How well do first-principles methods describe LaOS (Cmce)?

Band gap: experiment: 2.56 eV (optical gap, the onset of absorption within the sulphur pairs, at an unstated temperature, by diffuse reflectance, on a powder) | calculated: evGW0@PBEsol 3.20 eV; GW (G0W0 from r²SCAN) 3.06 eV; LAK 2.20 eV; TASK 2.29 eV; DFT-PBE 1.46 eV; DFT (LDA) 1.35 eV; WC 1.36 eV; an optimally tuned hybrid with spin-orbit coupling 3.06 eV; B3PW91 2.96 eV; DFT-PBEsol 1.37 eV; AM05 1.42 eV; r²SCAN0 3.39 eV; GW (G0W0 from HSE06) 3.33 eV; DFT (r2SCAN) 1.83 eV
Highest zone-center phonon (calculated without LO-TO splitting): experiment: 498 cm⁻¹ (powder, Raman) | calculated: DFT-PBEsol 501.9 cm⁻¹; MACE-MPA-0 (machine-learned potential) 468.1 cm⁻¹; DFT (r2SCAN) 502.9 cm⁻¹
Volume: experiment: 19.43 Å³/atom (diffraction) | calculated: DFT (LDA) 18.64 Å³/atom; PBEsol+D3(BJ) 18.51 Å³/atom; SevenNet-0 (machine-learned potential) 19.63 Å³/atom; DFT-PBEsol 18.85 Å³/atom; hybrid DFT (HSE06) 19.4 Å³/atom; r²SCAN+D3(BJ) 19.31 Å³/atom; mBEEF 19.57 Å³/atom; MACE-MPA-0+D3(BJ) (machine-learned potential) 19.09 Å³/atom; DFT-PBE 19.71 Å³/atom; SCAN 19.39 Å³/atom; MACE-MPA-0 (machine-learned potential) 19.65 Å³/atom; r²SCAN+rVV10 19.33 Å³/atom; PET-MAD-S 1.6+D3(BJ) (machine-learned potential) 19.13 Å³/atom; DFT (r2SCAN) 19.56 Å³/atom